Computed values

DFT-LDA gives SnGeSi6 [Pmm2] (+4.5% shear strain between [010] and [001]) a strain energy Es of 9.193 meV per atom and a shear stress σs of 3.075 GPa.
Experimentally, Zr3Sn (Pm-3n) has a volume of 22.31 Å³/atom (diffraction). DFT (PBEsol) gives Zr3Sn [Cmcm] a volume of 21 Å³/atom.